{"formula": "CrSi2-type HfSn₂(101̄1) surface", "xc": "r2SCAN meta-GGA", "vacuum work function [eV]": 4.3}
{"formula": "Zr₁₁C₁₀O₂(0001) surface", "sg": "P3̄m1", "xc": "r2SCAN meta-GGA", "vacuum work function [eV]": 5.1}
{"formula": "Ba₃SiO₄(100) surface", "sg": "I4/mcm", "xc": "r2SCAN meta-GGA", "vacuum work function [eV]": 2.2}
{"formula": "ThCu4Cd", "sg": "F-43m", "case": "(110) surface", "xc": "r2SCAN meta-GGA", "vacuum work function [eV]": 4.2}
{"formula": "2H-NbSe₂(0001) surface", "experimental value": "NbSe2 (P63/mmc): work function 5.9 eV", "xc": "optB88-vdW", "vacuum work function [eV]": 5.8}
{"formula": "Ti2Mo2Ru", "sg": "I4/mmm", "case": "(110) surface", "xc": "r2SCAN meta-GGA", "vacuum work function [eV]": 4.5}
{"formula": "KY₂Au₄(001) surface", "sg": "I4/mmm", "xc": "r2SCAN meta-GGA", "vacuum work function [eV]": 1.2}
{"formula": "Ta₃C(101̄2) surface", "sg": "P6₃/mmc", "xc": "r2SCAN meta-GGA", "vacuum work function [eV]": 4.1}